| formula | symmetry | functional | volume [Å3/atom] | experiment |
|---|---|---|---|---|
| Li4C4Bi | P3m1 | r²SCAN | 14 | - |
| SnWO4 (tin(II) tungstate) | P21/c, No. 14 | r²SCAN | 12 | SnWO4 (Pnna): volume 13.65 Å³/atom (diffraction) |